DFT results

We ran SCAN+rVV10 on ScIn3O6 (space group P-6m2) and found that its calculated min. direct gap is 2.034 eV. We ran hybrid DFT (HSE06) on Si2CSn (space group Fmm2, orthorhombic) (+3.6% isotropic strain within the (001) plane) and found that its calculated min. direct gap is 0.184 eV. We ran DD-RSH-CAM on SiO2 (silica) (space group Ibam, orthorhombic) (under uniaxial strain of -2.4% in the [100] direction) and found that its calculated min. direct gap is 11.01 eV. In the lab, unstrained SiO2 (P42/mnm) shows an optical gap of 8.75 eV (single crystal, 290 K, optical absorption threshold). When ZnTiF6 (zinc hexafluorotitanate) (space group R-3, rhombohedral) is calculated with PBEsol+U, the calculated min. direct gap is 5.161 eV. We ran HSE06+D3(BJ) on Sc4Se3SCl4 (space group Fmm2) and found that its calculated min. direct gap is 2.425 eV. When Al2NP (space group Pmn21) (+2% biaxial strain in the (001) plane, other dimensions held) is calculated with r²SCANh, the calculated min. direct gap is 1.125 eV. We ran hybrid DFT (HSE06) on K2Li2SeTe (space group P4mm, tetragonal) (under uniaxial strain of -1.2% in the [110] direction) and found that its calculated min. direct gap is 3.231 eV, its E(ε) − E(0) is 0.511 meV atom⁻¹ and its longitudinal stress in uniaxial tension (+) or compression (−) is -0.505 GPa. We ran rVV10 on ZrTiGeS6 (space group P3m1, trigonal) (remark: doubtful: the gap is so narrow that the bands may be crossed or inverted) and found that its calculated min. direct gap is 0.509 eV. When WMo3Se4Te4 (space group P3m1, trigonal) (shear strain of +2.25% between the [1-100] and [11-20] directions) is calculated with HSE06+D3(BJ), the calculated min. direct gap is 0.789 eV. When KBe4As3 (space group P4/mmm, tetragonal) is calculated with hybrid DFT (HSE06), the calculated min. direct gap is 1.568 eV. When delafossite silver aluminate (space group R-3m, rhombohedral) (+1.6% isotropic strain within the (0001) plane) is calculated with r²SCAN0, the calculated min. direct gap is 5.259 eV. When half-Heusler TaPtGa (under uniaxial strain of +2% in the [110] direction) is calculated with DFT (r2SCAN), the calculated min. direct gap is 1.173 eV. We ran hybrid DFT (HSE06) on Sr2CaRuSe6 (space group I4/m) (remark: doubtful) and found that its calculated min. direct gap is 1.347 eV. We ran DFT-LDA on In2AlPSb2 (space group I-4m2, tetragonal) (remark: doubtful: the gap is so narrow that the bands may be crossed or inverted) and found that its calculated min. direct gap is 0.036 eV. We ran hybrid DFT (HSE06) on Ag2TaAsO6 (space group P-1) (on the lattice of Ag2VAsO6) and found that its calculated min. direct gap is 3.303 eV. We ran hybrid DFT (HSE06) on MgCN2 (magnesium cyanamide) (space group R-3m, rhombohedral) and found that its calculated min. direct gap is 5.903 eV. We ran MS2 on marcasite-type RuAs2 (space group Pnnm) (+2% uniaxial strain along [001]) and found that its calculated min. direct gap is 0.948 eV. When hexagonal antiperovskite Ba3NSb (space group P63/mmc) is calculated with HISS, the calculated min. direct gap is 1.748 eV. When Fr2NbOF5 (space group I4mm, tetragonal) (under uniaxial strain of -4.5% in the [100] direction) is calculated with hybrid DFT (HSE06), the calculated min. direct gap is 6.265 eV. When SeOF2 (seleninyl fluoride) (space group Pca2_1, orthorhombic) (under 8 GPa pressure) is calculated with evGW@r²SCAN, the calculated min. direct gap is 6.393 eV. When InGaZnO4 (IGZO) (space group R3m, rhombohedral) (under 16 GPa pressure) is calculated with SCAN, the calculated min. direct gap is 1.934 eV. In the lab, InGaZnO4 (R-3m) at ambient pressure shows a band gap of 3.5 eV (single crystal). When Ba2WO5 (space group Pnma, orthorhombic) (under uniaxial strain of +1.2% in the [100] direction) is calculated with hybrid DFT (HSE06), the calculated min. direct gap is 4.336 eV. In experiments on unstrained Ba2WO5 (Pnma), the band gap is 3.9 eV (powder, UV-vis diffuse reflectance). When B3As2Sb (space group I-4m2) (-2% biaxial strain in the (001) plane) is calculated with evGW0@r²SCAN, the calculated min. direct gap is 1.719 eV. We ran vdW-DF on MgVPO2F8 (space group Cm) and found that its calculated min. direct gap is 2.319 eV.